{"formula": "monoclinic C4 I3 Y4", "sg": "C2/m, monoclinic", "xc": "r2SCAN+rVV10", "volume [Å³ per atom]": 22.7}
{"formula": "LiInW2O8", "sg": "C2/c", "xc": "r2SCAN", "volume [Å³ per atom]": 11.5, "experimental value": "volume 11.47 Å³/atom (293 K, diffraction)"}
{"formula": "defect chalcopyrite HgIn2Te4", "sg": "I-4", "xc": "r2SCAN+rVV10", "volume [Å³ per atom]": 35.1, "experimental value": "volume 33.81 Å³/atom (diffraction)"}
{"formula": "tetragonal O2 Pr1 Tb1 Te1", "sg": "P4/mmm, tetragonal", "xc": "r2SCAN", "volume [Å³ per atom]": 20.6}
{"formula": "Heusler LaAu2In", "sg": "Fm-3m", "xc": "r2SCAN", "volume [Å³ per atom]": 23.3}
{"formula": "rhombohedral Hf1 N1 P1 Zn1", "sg": "R-3m, rhombohedral", "xc": "PBEsol", "volume [Å³ per atom]": 14.6}
{"formula": "orthorhombic Bi2 K1 Nb3 Sn2", "sg": "Fmmm, orthorhombic", "xc": "r2SCAN", "volume [Å³ per atom]": 26.6}
{"formula": "2H-copper indium oxide", "sg": "P6_3/mmc, hexagonal", "xc": "r2SCAN", "volume [Å³ per atom]": 13.7, "experimental value": "CuInO2 (R-3m): volume 13.60 Å³/atom (diffraction)"}
{"formula": "monoclinic F5 Li2 Mo1", "sg": "C2/m, monoclinic", "xc": "r2SCAN", "volume [Å³ per atom]": 12.2}
{"formula": "orthorhombic As1 Cs2 P2", "sg": "Fmmm, orthorhombic", "xc": "r2SCAN", "volume [Å³ per atom]": 37.6}
{"formula": "rhombohedral I1 K1 O6 Sr2", "sg": "R-3, rhombohedral", "xc": "r2SCAN+rVV10", "volume [Å³ per atom]": 15.1}
{"formula": "NiBi6Br", "sg": "Cm", "xc": "r2SCAN+rVV10", "volume [Å³ per atom]": 31.3}
{"formula": "monoclinic Bi1 Cr3 Se6", "sg": "C2/m, monoclinic", "xc": "r2SCAN+rVV10", "volume [Å³ per atom]": 23.6}
{"formula": "π-HoBO3", "xc": "r2SCAN", "volume [Å³ per atom]": 10.7}
{"formula": "tetragonal potassium fluoroborate", "sg": "I4_1/amd, tetragonal", "xc": "r2SCAN+rVV10", "volume [Å³ per atom]": 14.4, "experimental value": "KBF4 (Pnma): volume 13.90 Å³/atom (diffraction)"}
{"formula": "CaMg4PbGe2", "sg": "P4/mmm", "xc": "r2SCAN", "volume [Å³ per atom]": 23.9}